{"formula": "rhombohedral Ca4Zn2Ga", "sg": "R-3m", "xc": "r2SCAN meta-GGA", "shortest Ca–Zn distance [Å]": 3.14, "shortest Ca–Ga distance [Å]": 3.16}
{"formula": "Ta2V4Si3C3", "sg": "C2/c", "xc": "r2SCAN meta-GGA", "theoretical VBM–CBM gap [eV]": 0.0}
{"formula": "rhombohedral Mn2AsTe2", "sg": "R-3m", "xc": "r²SCAN+rVV10", "Mn local moment [μB]": 3.84, "As local moment [μB]": -0.19, "Te local moment [μB]": -0.19}
{"formula": "Eu5(PO4)3Cl", "sg": "P63/m", "xc": "r2SCAN meta-GGA", "dE_g/dP [meV/GPa]": 19.2, "theoretical ∂Eg/∂(ln V) [eV]": -1.48, "theoretical aV (lowest direct gap) [eV]": -1.48, "d(log moment)/d(log volume)": 0.01, "incompressibility K [GPa]": 76.7}
{"formula": "Li2S", "sg": "Pnma", "xc": "r²SCAN shifted to the HSE06 gap", "refractive index na at 589 nm": 2.11, "nb(589 nm)": 2.10, "refractive index nc at 589 nm": 2.10}
{"formula": "anti-B-sesquioxide-type Mg3N2", "sg": "C2/m", "observed": "Mg3N2 (Ia-3): band gap 2.8 eV; Mg3N2 (anti-bixbyite, Ia-3): band gap 2.8 eV", "xc": "HSE06 hybrid DFT", "theoretical Eg (direct) [eV]": 2.66, "theoretical Eg^SOC [eV]": 2.66}
{"formula": "Sc2ZnGa2", "sg": "C2/m", "xc": "r2SCAN meta-GGA", "Sc-3d N(EF) per eV per Sc atom": 0.76, "Zn-3d N(EF) per eV per Zn atom": 0.014, "Ga-4s N(EF) per eV per Ga atom": 0.014, "Ga-4p N(EF) per eV per Ga atom": 0.21}
{"formula": "Ni5PtTe12", "sg": "C2/m", "xc": "r²SCAN+rVV10", "shortest Ni–Te distance [Å]": 2.56, "shortest Pt–Te distance [Å]": 2.67}
{"formula": "ThS", "sg": "Fm-3m", "xc": "r2SCAN meta-GGA", "ε2 at 3 eV excluding the intraband (Drude) term": 2.8, "ε2 at 5 eV excluding the intraband (Drude) term": 1.5}
{"formula": "orthorhombic Ba2Pt3Sn5", "sg": "Ibam", "xc": "r2SCAN meta-GGA", "enthalpy of formation [eV/atom]": -0.8}
{"formula": "tetragonal V5Ru2Ir", "sg": "I4/mmm", "xc": "r2SCAN meta-GGA", "ε2 at 0.5 eV excluding the intraband (Drude) term": 78, "ε2 at 0.75 eV excluding the intraband (Drude) term": 46, "ε2 at 1 eV excluding the intraband (Drude) term": 36, "ε2 at 1.25 eV excluding the intraband (Drude) term": 35, "ε2 at 1.5 eV excluding the intraband (Drude) term": 45, "ε2 at 2 eV excluding the intraband (Drude) term": 36}
{"formula": "BaCuAuSn2", "sg": "I-4m2", "xc": "r2SCAN meta-GGA", "total DOS at the Fermi energy calculated with SOC [per eV per atom]": 0.36}
{"formula": "rhombohedral La2Mg2Zn15", "sg": "R-3m", "xc": "r2SCAN meta-GGA", "reflectance at a wavelength of 450 nm [%]": 69, "reflectance at a wavelength of 550 nm [%]": 71, "reflectance at a wavelength of 633 nm [%]": 68, "reflectance at a wavelength of 650 nm [%]": 68}
{"formula": "orthorhombic ZrPd3Au2", "sg": "Cmmm", "xc": "r2SCAN meta-GGA", "absorption cross section per unit volume of a small sphere in water from 400 to 700 nm [μm²/μm³]": 11, "absorption cross section per unit volume of a small sphere in water from 700 to 1350 nm [μm²/μm³]": 4.1}
{"formula": "triclinic AcB2O4Br", "sg": "P-1", "xc": "r2SCAN meta-GGA", "cell volume per atom [A^3/atom]": 15}
{"formula": "CaPd5P", "sg": "P4/mmm", "xc": "r2SCAN meta-GGA", "shear modulus G [GPa]": 49.1, "modulus of elasticity [GPa]": 131, "Poisson's ratio σ": 0.34, "mass per unit volume [g/cm3]": 8.89, "incompressibility K [GPa]": 135, "universal anisotropy index (5G_V/GR + KV/KR − 6)": 1.0}
{"formula": "tetragonal CaLa2Pd2", "sg": "P4/mbm", "xc": "r2SCAN meta-GGA", "unscreened Drude plasma energy [eV]": 3.11, "lowest volume plasmon energy Ep [eV]": 10.11, "−Re(ε)/Im(ε) at a wavelength of 633 nm": 0.17, "percentage of solar radiation absorbed by an opaque slab [%]": 43, "luminous transmittance of a 10 nm thick film [%]": 32, "width of the hyperbolic frequency range [eV]": 0.00}
{"formula": "monoclinic CsHgBeF6", "sg": "C2", "xc": "HSE06 hybrid DFT", "max abs(m) in Hg atomic spheres [μB]": 0.33, "max abs(m) in F atomic spheres [μB]": 0.17}
{"formula": "monoclinic Sr2Co(OH)6", "sg": "P21/c", "xc": "HSE06 hybrid DFT", "theoretical Eg (direct) [eV]": 4.73}
{"formula": "monoclinic K3Lu(PO4)2", "sg": "P21/m", "observed": "K3Lu(PO4)2 (P-3): volume 14.68 Å³/atom (diffraction)", "xc": "r2SCAN meta-GGA", "cell volume per atom [A^3/atom]": 14}
{"formula": "monoclinic BaMnCl5", "sg": "Cc", "xc": "HSE06 hybrid DFT", "theoretical Eg (direct) [eV]": 2.45}
{"formula": "Heusler TiMnCo2", "sg": "Fm-3m", "xc": "r2SCAN meta-GGA", "shortest Mn–Co distance [Å]": 2.53, "shortest Ti–Co distance [Å]": 2.53}
{"formula": "monoclinic ScPd2", "sg": "C2/m", "xc": "r2SCAN meta-GGA", "reflectance at a wavelength of 450 nm [%]": 47, "reflectance at a wavelength of 550 nm [%]": 48, "reflectance at a wavelength of 633 nm [%]": 50, "reflectance at a wavelength of 650 nm [%]": 50}
{"formula": "hexagonal K3YbSi2O7", "sg": "P63/mcm", "xc": "r2SCAN meta-GGA", "magnitude of the spin contribution to the ytterbium magnetic moment in the presence of SOC [μB]": 0.88}